## Mg2FeO3 [P21/m]
r2SCAN+U results
largest local moment: 3.44 μB
μ0M: 0.00 T
magnetic energy difference ΔE = E_other − EFM (lowest-energy other order): -15 meV per magnetic atom

## high-pressure δ-V2O5
r2SCAN results
calculated band gap: 1.64 eV
measured: V2O5 (Pmmn): band gap = 2.24 eV (single crystal)

## LiNiMnRuO6 (10-17) [R3]
r2SCAN+U results
remark: may be polar
surface formation energy: 1.09 J/m2

## In2B (indium boride) [C2/m]
r2SCAN results
total magnetic moment per atom: 0.00 Bohr magnetons per atom

## Mo-Mn compound Mo3Mn [P4/mmm]
r2SCAN results
crystallographic density Dx: 9.49 g/cm3
energy relative to competing phases: 117 meV/atom
E_coh: 4.91 eV/atom
density of states at the Fermi level: 0.80 per eV per atom

## LiBe3BO5 [Pmn21]
r2SCAN results
modulus of rigidity: 145 GPa
elastic modulus: 352 GPa

## InAlNbSe5 (indium aluminum niobium selenide) [C2]
r2SCAN+rVV10 results
total magnetic moment per atom: 0.00 Bohr magnetons per atom

## Ta7C (tantalum carbide) [C2/m]
r2SCAN results
crystallographic density Dx: 16.07 g/cm3
energy relative to competing phases: 46 meV/atom
E_coh: 8.13 eV/atom

## ScMnC2 (scandium manganese carbide) [Amm2], double counting: fixed, bands: r2scan, kelvin: 600
r2SCAN+DMFT at 600 K with a fixed double counting results
percentage of magnetic-ion-derived states at the poorer edge of the DMFT gap Eg, reported as 0 if Eg is zero or set by a wide band: 0.00 %

## FeRuO4 (iron ruthenium oxide) [I41md], couplings: orders-hse06, transition: Néel, kelvin: 300
UppASD on a fit to orders in HSE06 results
frequency of the highest-energy spin-wave excitations at 300 K: 22.1 THz
spectral width of the highest-frequency magnon peak at 300 K: 2.1 THz
antiferromagnetic ordering temperature T_N taken for the spin dynamics: 604 K

## CrHfTiO7 (chromium hafnium titanium oxide) [R-3]
r2SCAN+rVV10 results
total magnetic moment per atom: 0.00 Bohr magnetons per atom

## anatase-type SnO2
the learned potential PET-MAD, at its own relaxed structure and not DFT's results
volume after relaxation with a machine learning potential: 13.67 Å3/atom
ML-potential energy of formation for structures optimised with the same potential: -1.774 eV/atom
machine-learned force field energy above the hull of competing phases at MLFF-optimised geometries: 86 meV/atom
measured: SnO2 (P42/mnm): volume = 11.92 Å³/atom (diffraction); SnO2 (rutile, P42/mnm): formation enthalpy = -138.8 kcal/mol

## Na2NiTi6N9 [C2/m], double counting: fixed, bands: r2scan, kelvin: 600
r2SCAN+DMFT at 600 K with a fixed double counting results
percentage of magnetic-ion-derived states at the poorer edge of the DMFT gap Eg, reported as 0 if Eg is zero or set by a wide band: 0.00 %

## BaLaTaVO6 [P1]
r2SCAN results
crystallographic density Dx: 7.61 g/cm3
energy relative to competing phases: 27 meV/atom
E_coh: 6.80 eV/atom

## NiPd3O4 (nickel palladium oxide) [P2/m]
r2SCAN+U+rVV10 results
remark: the magnetic order is undecided
largest local moment: 1.61 μB
μ0M: 0.22 T
magnitude of the spin polarisation P at the Fermi energy: 3 %
magnetic energy difference ΔE = E_other − EFM (lowest-energy other order): 2.6 meV per magnetic atom

## La2ScNiPt2C4 [Pm]
r2SCAN results
ΔHf: -0.57 eV/atom

## MoS4 [P1]
r2SCAN+rVV10 results
ΔHf: -0.57 eV/atom

## TiCoZnSb2 [R3m]
r2SCAN+rVV10 results
largest local moment: 1.18 μB
μ0M: 0.00 T
magnitude of the spin polarisation P at the Fermi energy: 0.00 %
magnetic energy difference ΔE = E_other − EFM (lowest-energy other order): -9 meV per magnetic atom

## Co3Si5 (cobalt silicide) [Cmcm]
r2SCAN results
ΔHf: -0.39 eV/atom

## Ru2VO7 (ruthenium vanadium oxide) [P42/mmc]
r2SCAN+rVV10 results
total magnetic moment per atom: 0.00 Bohr magnetons per atom

## NiAuTe [P4/nmm]
r2SCAN+rVV10 results
volume: 20.7 Å3/atom

## Ba3ScInN4 (barium scandium indium nitride) [C2/c]
r2SCAN results
volume: 24.3 Å3/atom

## La2Er2Mg2InAl [P4mm]
r2SCAN results
modulus of rigidity: 28 GPa
elastic modulus: 70 GPa

## CoPt2Te4 (cobalt platinum telluride) [P-3m1]
r2SCAN+rVV10 results
crystallographic density Dx: 9.88 g/cm3
energy relative to competing phases: 21 meV/atom
E_coh: 4.24 eV/atom
density of states at the Fermi level: 0.47 per eV per atom